EuSe2 (I4/mcm) / optB86b-vdW (remark: in its own antiferromagnetic order) / total magnetic moment per atom 0.00 μB/atom [measured: saturation moment per atom 2.333 μB (tetragonal, single crystal, in a saturating field, 2 K, isothermal magnetisation)]
orthorhombic CuSO4 (copper sulfate) (#62) / optB88-vdW (remark: in its own antiferromagnetic order) / total magnetic moment per atom 0.00 μB/atom
monoclinic NbSe3 (niobium triselenide) (#11) / LAK / total magnetic moment per atom 0.00 μB/atom
trigonal Cr2N (dichromium nitride) (#162) / BLYP (remark: in its own antiferromagnetic order) / total magnetic moment per atom 0.00 μB/atom
NaFeO2 (Pna21) / LAK (remark: in its own antiferromagnetic order) / total magnetic moment per atom 0.00 μB/atom [measured: NaFeO2 (R-3m): saturation moment per atom 1.25 μB (in a saturating field, pulsed-field magnetization to 25 T)]
beta-iron disilicide / r2SCAN0 / total magnetic moment per atom 0.00 μB/atom
hexagonal AlSc2 (#194) / DFT-HSE06 / total magnetic moment per atom 0.23 μB/atom
fayalite (iron orthosilicate) / BEEF-vdW (remark: in its own antiferromagnetic order) / total magnetic moment per atom 0.00 μB/atom
Cr2SiO4 (Fddd) / DFT-PBEsol (remark: it relaxed far from the starting structure; in its own antiferromagnetic order) / total magnetic moment per atom 0.00 μB/atom
full-Heusler Fe2SnV / optB86b-vdW (remark: in its own antiferromagnetic order) / total magnetic moment per atom 0.00 μB/atom
bcc iron (#229) / optB88-vdW / total magnetic moment per atom 2.16 μB/atom [measured: saturation moment per atom 2.22 μB (ground state)]
hexagonal Al5Co2 (#194) / r2SCAN0 / total magnetic moment per atom 0.03 μB/atom
filled skutterudite Fe4P12Pr / BEEF-vdW (remark: 4f moments left out) / total magnetic moment per atom 0.00 μB/atom
K2NiF4-type distrontium ruthenate / optB86b-vdW / total magnetic moment per atom 0.00 μB/atom
hexagonal Al3CeNi2 (#191) / r2SCAN+D3 (remark: in its own antiferromagnetic order) / total magnetic moment per atom 0.00 μB/atom
CuAu-I-type platinum manganese / RPBE (remark: in its own antiferromagnetic order) / total magnetic moment per atom 0.00 μB/atom